Calculated properties

Ba3Hf2SnO9 [P-3m1] by DFT-PBEsol -> average volume per atom 14 A^3/atom
ThRh2 [P63/mmc], at 3 GPa by r²SCAN+SOC -> average volume per atom 19 A^3/atom [observed: ThRh2 (P63/mmc) at ambient pressure: volume = 18.09 Å³/atom (diffraction)]
Cs2FBr [Fm-3m] by DFT-PBEsol -> average volume per atom 32 A^3/atom
CaIn2Si2 [P4mm], +2% biaxial strain in the (001) plane by PBE+D3 -> average volume per atom 28 A^3/atom